{"compound": "orthorhombic SmAlO3", "space_group": "Pnma", "method": "r²SCAN", "effective isotropic shear modulus μ [GPa]": 125, "isotropic Young's modulus [GPa]": 309, "Poisson coefficient ν in the isotropic approximation": 0.242, "single-crystal elastic constant C11 [GPa]": 314, "single-crystal elastic constant C12 [GPa]": 109, "single-crystal elastic constant C13 [GPa]": 115, "measured": "shear modulus = 123 GPa (perovskite, isotropic aggregate)"}
{"compound": "cubic perovskite BaSnO3", "method": "GGA-PBE", "effective isotropic shear modulus μ [GPa]": 88.7, "isotropic Young's modulus [GPa]": 218, "Poisson coefficient ν in the isotropic approximation": 0.229, "single-crystal elastic constant C11 [GPa]": 251, "single-crystal elastic constant C12 [GPa]": 76.1, "single-crystal elastic constant C13 [GPa]": 76.1, "measured": "shear modulus = 99.9 GPa (cubic, ceramic), Young's modulus = 244 GPa (ceramic, 298 K, 95% dense), Poisson's ratio = 0.221 (polycrystal, 95% dense, ultrasonic pulse-echo)"}
{"compound": "cubic BaF2", "space_group": "Fm-3m", "method": "r²SCAN", "effective isotropic shear modulus μ [GPa]": 25.6, "isotropic Young's modulus [GPa]": 67.5, "Poisson coefficient ν in the isotropic approximation": 0.316, "single-crystal elastic constant C11 [GPa]": 94.2, "single-crystal elastic constant C12 [GPa]": 44.6, "single-crystal elastic constant C13 [GPa]": 44.6, "measured": "shear modulus = 25 GPa (cubic, 293 K, polycrystal average from single-crystal data), Young's modulus = 65.4 GPa (298 K, Hill average of single-crystal elastic constants), Poisson's ratio = 0.31 (fluorite), C11 = 91.99 GPa (single crystal, 298 K), C12 = 40.3 GPa (fluorite, single crystal)"}
{"compound": "Ti5Si3", "space_group": "P63/mcm", "method": "BEEF-vdW", "effective isotropic shear modulus μ [GPa]": 96.4, "isotropic Young's modulus [GPa]": 236, "Poisson coefficient ν in the isotropic approximation": 0.224, "single-crystal elastic constant C11 [GPa]": 287, "single-crystal elastic constant C12 [GPa]": 112, "single-crystal elastic constant C13 [GPa]": 54.0, "measured": "shear modulus = 96 GPa (single crystal, Hill average of elastic constants measured by resonance), Young's modulus = 235 GPa (polycrystal, nanoindentation at 50 mN), Poisson's ratio = 0.22 (hexagonal D88 (Mn5Si3 type), single crystal, derived from measured single-crystal elastic constants), C11 = 285 GPa (hexagonal Ti5Si3, 298 K), C12 = 106 GPa (single crystal, rectangular parallelepiped resonance), C13 = 53 GPa"}
{"compound": "hcp Y", "space_group": "P63/mmc", "method": "r2SCAN0", "effective isotropic shear modulus μ [GPa]": 34.7, "isotropic Young's modulus [GPa]": 82.8, "Poisson coefficient ν in the isotropic approximation": 0.194, "single-crystal elastic constant C11 [GPa]": 97.1, "single-crystal elastic constant C12 [GPa]": 32.6, "single-crystal elastic constant C13 [GPa]": 10.6, "measured": "shear modulus = 25.6 GPa (hexagonal), Young's modulus = 66.3 GPa (α), Poisson's ratio = 0.265 (derived from other measured elastic data), C11 = 77.9 GPa (hcp, single crystal, 300 K), C12 = 28.5 GPa (single crystal, 300 K), C13 = 21 GPa (hcp, single crystal, 300 K)"}
{"compound": "β-FeB", "space_group": "Pnma", "method": "optB86b-vdW", "effective isotropic shear modulus μ [GPa]": 139, "isotropic Young's modulus [GPa]": 361, "Poisson coefficient ν in the isotropic approximation": 0.297, "single-crystal elastic constant C11 [GPa]": 380, "single-crystal elastic constant C12 [GPa]": 259, "single-crystal elastic constant C13 [GPa]": 194, "measured": "Young's modulus = 588.4 GPa (orthorhombic), Poisson's ratio = 0.15"}
{"compound": "zincblende GaAs", "method": "vdW-DF2", "effective isotropic shear modulus μ [GPa]": 32.9, "isotropic Young's modulus [GPa]": 79.4, "Poisson coefficient ν in the isotropic approximation": 0.206, "single-crystal elastic constant C11 [GPa]": 76.8, "single-crystal elastic constant C12 [GPa]": 29.1, "single-crystal elastic constant C13 [GPa]": 29.1, "measured": "shear modulus = 46.6 GPa, Young's modulus = 117 GPa, Poisson's ratio = 0.24, C11 = 118.77 GPa (β-ZnS type, single crystal, 298 K), C12 = 53.2 GPa"}
{"compound": "rock-salt AgBr", "space_group": "Fm-3m", "method": "r2SCAN0", "effective isotropic shear modulus μ [GPa]": 10.6, "isotropic Young's modulus [GPa]": 29.5, "Poisson coefficient ν in the isotropic approximation": 0.387, "single-crystal elastic constant C11 [GPa]": 63.9, "single-crystal elastic constant C12 [GPa]": 33.4, "single-crystal elastic constant C13 [GPa]": 33.4, "measured": "shear modulus = 8.89 GPa (rock salt, 298 K, Hill average of single-crystal constants, ultrasonic pulse), Young's modulus = 24.7 GPa, Poisson's ratio = 0.399 (rock salt, single crystal, 300 K, Hill average of measured single-crystal constants, ultrasonic pulse), C11 = 56 GPa (single crystal, 298 K), C12 = 33.8 GPa (single crystal, 293 K, ultrasonic)"}
{"compound": "hawleyite (CdS)", "method": "MS2", "effective isotropic shear modulus μ [GPa]": 17.0, "isotropic Young's modulus [GPa]": 46.6, "Poisson coefficient ν in the isotropic approximation": 0.371, "single-crystal elastic constant C11 [GPa]": 72.6, "single-crystal elastic constant C12 [GPa]": 54.0, "single-crystal elastic constant C13 [GPa]": 54.0, "measured": "CdS (P63mc): shear modulus = 15 GPa, Young's modulus = 45 GPa, Poisson's ratio = 0.364 (isotropic average of measured elastic constants)"}
{"compound": "413 MAX phase AlTi4N3", "method": "rev-vdW-DF2", "effective isotropic shear modulus μ [GPa]": 156, "isotropic Young's modulus [GPa]": 373, "Poisson coefficient ν in the isotropic approximation": 0.197, "single-crystal elastic constant C11 [GPa]": 417, "single-crystal elastic constant C12 [GPa]": 105, "single-crystal elastic constant C13 [GPa]": 107, "measured": "shear modulus = 127 GPa, Young's modulus = 310 GPa, Poisson's ratio = 0.22 (polycrystal, 295 K, ultrasonic pulse-echo)"}
{"compound": "GdAlO3 perovskite", "space_group": "Pnma", "method": "RPBE", "effective isotropic shear modulus μ [GPa]": 102, "isotropic Young's modulus [GPa]": 255, "Poisson coefficient ν in the isotropic approximation": 0.251, "single-crystal elastic constant C11 [GPa]": 260, "single-crystal elastic constant C12 [GPa]": 113, "single-crystal elastic constant C13 [GPa]": 99.6, "measured": "shear modulus = 120 GPa (perovskite, isotropic aggregate value)"}
{"compound": "cubic Hf3N4", "method": "PBE+D3", "effective isotropic shear modulus μ [GPa]": 139, "isotropic Young's modulus [GPa]": 349, "Poisson coefficient ν in the isotropic approximation": 0.255, "single-crystal elastic constant C11 [GPa]": 438, "single-crystal elastic constant C12 [GPa]": 137, "single-crystal elastic constant C13 [GPa]": 137}
{"compound": "siderite (FeCO3)", "space_group": "R-3c", "method": "LDA", "effective isotropic shear modulus μ [GPa]": 55.7, "isotropic Young's modulus [GPa]": 147, "Poisson coefficient ν in the isotropic approximation": 0.323, "single-crystal elastic constant C11 [GPa]": 266, "single-crystal elastic constant C12 [GPa]": 123, "single-crystal elastic constant C13 [GPa]": 93.6, "measured": "shear modulus = 51 GPa (siderite, isotropic polycrystal average), Poisson's ratio = 0.32 (siderite), C11 = 229 GPa (by Brillouin spectroscopy), C12 = 112 GPa (by Brillouin spectroscopy), C13 = 75 GPa (by Brillouin spectroscopy); FeCO3 (siderite, R-3c): Young's modulus = 125 GPa (film, 298 K, average, polycrystalline corrosion scale grown on carbon steel, Vickers micro-indentation)"}
{"compound": "orthorhombic Re2P", "space_group": "Pnma", "method": "vdW-DF3-opt2", "effective isotropic shear modulus μ [GPa]": 189, "isotropic Young's modulus [GPa]": 470, "Poisson coefficient ν in the isotropic approximation": 0.245, "single-crystal elastic constant C11 [GPa]": 644, "single-crystal elastic constant C12 [GPa]": 208, "single-crystal elastic constant C13 [GPa]": 195}
{"compound": "orthorhombic Mg10Si3O14(OH)4", "space_group": "Pnn2", "method": "rev-vdW-DF2", "effective isotropic shear modulus μ [GPa]": 92.2, "isotropic Young's modulus [GPa]": 227, "Poisson coefficient ν in the isotropic approximation": 0.232, "single-crystal elastic constant C11 [GPa]": 264, "single-crystal elastic constant C12 [GPa]": 64.5, "single-crystal elastic constant C13 [GPa]": 90.0, "measured": "Mg10Si3O14(OH)4 (superhydrous B, Pnnm): shear modulus = 96.99 GPa (Hill average of single-crystal elastic constants), Poisson's ratio = 0.24 (Hill average of single-crystal elastic constants)"}
{"compound": "antifluorite Be2C", "method": "BLYP", "effective isotropic shear modulus μ [GPa]": 219, "isotropic Young's modulus [GPa]": 480, "Poisson coefficient ν in the isotropic approximation": 0.0927, "single-crystal elastic constant C11 [GPa]": 568, "single-crystal elastic constant C12 [GPa]": 10.2, "single-crystal elastic constant C13 [GPa]": 10.2, "measured": "Young's modulus = 313.81 GPa (293 K), Poisson's ratio = 0.1"}